Q: What does MACE-MPA-0+D3(BJ) (machine-learned potential) give for ZnSeF [C2, No. 5]?
A: The volume is 20 Å³/atom.

Q: What does mBEEF give for PtYP [P$\bar{6}$m2, No. 187]?
A: The volume is 19 Å³/atom.

Q: What does BLYP give for Hf5BN4 [I4/m]?
A: The volume is 13 Å³/atom.

Task: estimate the PET-MAD-S 1.6 (machine-learned potential) result for HgCuInSiS$_4$ [I$\bar{4}$, No. 82].
Answer: volume 22 Å³/atom

Experiment gives SnO2 (P42/mnm) a volume of 11.91 Å³/atom (diffraction).
Q: What does rigid-ion Morse (force field) give for tin(IV) oxide [Pnma, No. 62]?
A: The volume is 13 Å³/atom.

Task: estimate the DFT-PBEsol result for Ga$_2$Ru [Fddd, No. 70] (biaxially strained by +0.75% in the (001) plane).
Answer: volume 14 Å³/atom

In the lab, CuGaS2 (I-42d) shows a volume of 18.72 Å³/atom (diffraction).
Task: estimate the B3PW91 result for CuAu-type copper thiogallate.
Answer: volume 19 Å³/atom

In the lab, PdHf2 (I4/mmm) shows a volume of 19.48 Å³/atom (diffraction).
Task: estimate the DFT-HSE06 result for PdHf$_2$ [I4/mmm, No. 139].
Answer: volume 19 Å³/atom

Q: What does DFT-r2SCAN give for ordered In$_{2.5}$Ga$_{0.5}$S$_4$ [I$\bar{4}$, No. 82] (+1% strain applied along the [110] axis)?
A: The volume is 24 Å³/atom.

Q: What does Stillinger-Weber (force field) give for ZnCd$_2$Se$_3$ [Cm, No. 8]?
A: The volume is 26 Å³/atom.

Task: estimate the rSCAN result for NbCu3 [P4/mmm].
Answer: volume 13 Å³/atom

Task: estimate the PET-OMAD-S+D3(BJ) (machine-learned potential) result for BiSeCl [P63mc].
Answer: volume 27 Å³/atom

Q: What does GFN1-xTB (tight binding) give for Si$_9$C [R3m, No. 160]?
A: The volume is 20 Å³/atom.

Q: What does rVV10 give for MoWSnSe$_6$ [Cm, No. 8]?
A: The volume is 24 Å³/atom.

In experiments on TlAgSe2 (P-31m), the volume is 28.01 Å³/atom (diffraction).
Q: What does DFT-PBEsol give for TlAgSe$_2$ [R$\bar{3}$m, No. 166]?
A: The volume is 23 Å³/atom.

Task: estimate the r2SCAN+D3(BJ) result for Zr$_3$SSe$_5$ [P3m1, No. 156] (biaxially strained by +1% in the (0001) plane).
Answer: volume 25 Å³/atom

Task: estimate the DFT-r2SCAN result for Ti3VC2Sb2 [P3m1].
Answer: volume 15 Å³/atom

Task: estimate the DFT-r2SCAN result for Al$_3$CoFe$_5$Si$_3$ [Imm2, No. 44].
Answer: volume 11 Å³/atom

Q: What does r2SCAN+D3(BJ) give for ordered Al$_{0.25}$Ga$_{0.75}$SeF [P3m1, No. 156]?
A: The volume is 21 Å³/atom.

Q: What does DFT-PBEsol give for ordered Sc$_{1.5}$Ga$_{0.5}$YN$_3$ [P3m1, No. 156]?
A: The volume is 14 Å³/atom.

Task: estimate the DFT-PBEsol result for RuTaAs [F$\bar{4}$3m, No. 216] (biaxially strained by -1.5% in the (111) plane).
Answer: volume 17 Å³/atom

Q: What does DFT-r2SCAN give for ordered Cs$_{0.5}$K$_{0.5}$BeBr$_3$ [Cm, No. 8] (biaxially strained by -0.75% in the (100) plane)?
A: The volume is 32 Å³/atom.

Q: What does DFT-PBEsol give for YHgGa2Al [F222]?
A: The volume is 20 Å³/atom.

Task: estimate the DFT-PBEsol result for CdGa2Te2Se2 [C2].
Answer: volume 28 Å³/atom

Q: What does DFT-HSE06 give for B2 cobalt monosilicide (-0.5% strain applied along the [001] axis)?
A: The volume is 11 Å³/atom.

Q: What does TM give for CuRuHfSi$_2$ [I$\bar{4}$m2, No. 119]?
A: The volume is 14 Å³/atom.

Q: What does DFT-HSE06 give for Tl$_2$SiSe$_3$ [P$\bar{1}$, No. 2] (biaxially strained by -0.8% in the (001) plane)?
A: The volume is 31 Å³/atom.

Task: estimate the DFT-r2SCAN result for Zn$_3$BeSeTe$_3$ [Amm2, No. 38].
Answer: volume 26 Å³/atom

When PdTe2 (P-3m1) is measured, the volume is 23.90 Å³/atom (113 K, diffraction).
Task: estimate the PET-OMat-S (machine-learned potential) result for palladium ditelluride [Pnnm, No. 58].
Answer: volume 26 Å³/atom

Task: estimate the SevenNet-0 (machine-learned potential) result for RbK2ReO4 [I-4] (-0.8% biaxial strain in the (001) plane).
Answer: volume 21 Å³/atom

Task: estimate the HSE12 result for Co4HfGa3 [Im-3m] (remark: doubtful).
Answer: volume 14 Å³/atom

Task: estimate the MACE-MPA-0 (machine-learned potential) result for Ga$_6$PtCa [P4/mmm, No. 123].
Answer: volume 20 Å³/atom